DFT results

Q: What does PET-OMat-S (machine-learned potential) give for NiPt₅Si₃ (Amm2) (remark: without LO-TO splitting)?
A: The highest zone-center phonon frequency is 401 cm-1.

Task: estimate the PET-OMat-S (machine-learned potential) result for C₄GeMoW₂ (P3m1) (+1% biaxial strain in the (11-20) plane, other dimensions held) (remark: without LO-TO splitting).
Answer: highest zone-center phonon frequency 659 cm-1

Q: What does r²SCAN give for Al₃As₂InN₂ (P3m1) (on the lattice of GaAl3N2As2) (remark: without LO-TO splitting)?
A: The highest zone-center phonon frequency is 755 cm-1.

Q: What does PBEsol give for CF₂La₂ (P3̄m1) (remark: without LO-TO splitting)?
A: The highest zone-center phonon frequency is 465 cm-1.

Q: What does PET-OMAD-S (machine-learned potential) give for CdRu₂Sc₃ (P4/mmm) (remark: without LO-TO splitting)?
A: The highest zone-center phonon frequency is 315 cm-1.

Q: What does PET-OMat-S (machine-learned potential) give for Ir2CuAl (Fm-3m) (remark: without LO-TO splitting)?
A: The highest zone-center phonon frequency is 309 cm-1.

Task: estimate the HSE06+D3(BJ) result for tetradymite-type Bi₂SeTe₂ (R3̄m) (remark: without LO-TO splitting).
Answer: highest zone-center phonon frequency 162 cm-1
In experiments on Bi2SeTe2 (R-3m), the highest zone-centre phonon is 157.7 cm⁻¹ (8 K, Raman scattering).

Q: What does SevenNet-0 (machine-learned potential) give for AsLiSn (R3̄m) (remark: without LO-TO splitting)?
A: The highest zone-center phonon frequency is 293 cm-1.

Q: What does PET-OMat-S (machine-learned potential) give for N₃Ta₂Zr (Ima2) (remark: without LO-TO splitting)?
A: The highest zone-center phonon frequency is 643 cm-1.

Task: estimate the GFN1-xTB (tight binding) result for rock salt indium mononitride (-1.5% uniaxial strain along [110]) (remark: without LO-TO splitting).
Answer: highest zone-center phonon frequency 265 cm-1
Measurements on InN (F-43m) find a highest zone-centre phonon of 457 cm⁻¹ (film, Raman scattering).

Q: What does PBEsol give for Al₄NP₂Sb (P3m1) (on the lattice of Ga4NP2Sb) (remark: without LO-TO splitting)?
A: The highest zone-center phonon frequency is 695 cm-1.

Q: What does PET-OMAD-S (machine-learned potential) give for Pt2SeS (Fmmm) (-1.5% uniaxial strain along [100]) (remark: without LO-TO splitting)?
A: The highest zone-center phonon frequency is 397 cm-1.

Task: estimate the r²SCAN result for Au₂Nb (I4/mmm) (remark: without LO-TO splitting).
Answer: highest zone-center phonon frequency 195 cm-1

Q: What does PBEsol give for NbNiTi₂ (P4/mmm) (remark: without LO-TO splitting)?
A: The highest zone-center phonon frequency is 264 cm-1.

Q: What does r²SCAN give for Cl₅CoFSn (P1) (at 0.5 GPa) (remark: without LO-TO splitting)?
A: The highest zone-center phonon frequency is 415 cm-1.

Task: estimate the rVV10 result for Cl₆HgPt (C2/m) (remark: without LO-TO splitting).
Answer: highest zone-center phonon frequency 309 cm-1

Task: estimate the SevenNet-0 (machine-learned potential) result for Ba₄SrTe₅ (R3̄m) (+2.4% uniaxial strain along [0001]) (remark: without LO-TO splitting).
Answer: highest zone-center phonon frequency 112 cm-1

Task: estimate the r²SCAN result for Rb5LiSOTe (P4mm) (remark: without LO-TO splitting).
Answer: highest zone-center phonon frequency 776 cm-1

Task: estimate the PBEsol result for trizirconium tetranitride (Pnma) (remark: without LO-TO splitting).
Answer: highest zone-center phonon frequency 774 cm-1

Task: estimate the PBEsol result for InGaB2N4 (I-42m) (-0.8% biaxial strain in the (110) plane) (remark: without LO-TO splitting).
Answer: highest zone-center phonon frequency 906 cm-1

Q: What does PBEsol give for wurtzite boron nitride (+0.75% shear strain between [11-20] and [1-100]) (remark: without LO-TO splitting)?
A: The highest zone-center phonon frequency is 1117 cm-1.
In the lab, unstrained BN (hexagonal, P63/mmc) shows a highest zone-centre phonon of 1370 cm⁻¹ (Lorentz oscillator parameters from literature infrared data).

Q: What does PBEsol give for BeCaHP (P3m1) (remark: without LO-TO splitting)?
A: The highest zone-center phonon frequency is 1389 cm-1.

Q: What does PBEsol give for Sr2NbO4 (I4/mmm) (-1% uniaxial strain along [110]) (remark: without LO-TO splitting)?
A: The highest zone-center phonon frequency is 647 cm-1.

Q: What does MACE-MPA-0 (machine-learned potential) give for FeNbRuSc (F4̄3m) (remark: without LO-TO splitting)?
A: The highest zone-center phonon frequency is 270 cm-1.

Q: What does r²SCAN give for Co4P4SeS3 (R3) (+2.4% biaxial strain in the (10-10) plane, other dimensions held) (remark: without LO-TO splitting)?
A: The highest zone-center phonon frequency is 458 cm-1.

Task: estimate the WC result for LiLuSTe (P3m1) (remark: without LO-TO splitting).
Answer: highest zone-center phonon frequency 403 cm-1

Q: What does GFN1-xTB (tight binding) give for α-titanium (P6₃/mmc) (+1% uniaxial strain along [11-20]) (remark: without LO-TO splitting)?
A: The highest zone-center phonon frequency is 306 cm-1.

Task: estimate the r²SCAN result for Mg₃Se₅Zn₂ (I4̄m2) (+1% uniaxial strain along [110]) (remark: without LO-TO splitting).
Answer: highest zone-center phonon frequency 343 cm-1

Task: estimate the PBEsol result for chalcopyrite MgSiP2 (I-42d) (+2% uniaxial strain along [110]) (remark: without LO-TO splitting).
Answer: highest zone-center phonon frequency 480 cm-1

Task: estimate the PBEsol+D3(BJ) result for Li₂SiSrTe₄ (I4̄2m) (remark: without LO-TO splitting).
Answer: highest zone-center phonon frequency 365 cm-1

Task: estimate the HSE06 result for reidite (ZrSiO4) (I41/a) (+2.4% biaxial strain in the (001) plane, other dimensions held) (remark: without LO-TO splitting).
Answer: highest zone-center phonon frequency 834 cm-1
Experiment gives unstrained ZrSiO4 (I41/a) a highest zone-centre phonon of 887 cm⁻¹ (298 K, Raman).

Q: What does PBEsol give for ilmenite-type zinc metagermanate (R3̄) (remark: without LO-TO splitting)?
A: The highest zone-center phonon frequency is 679 cm-1.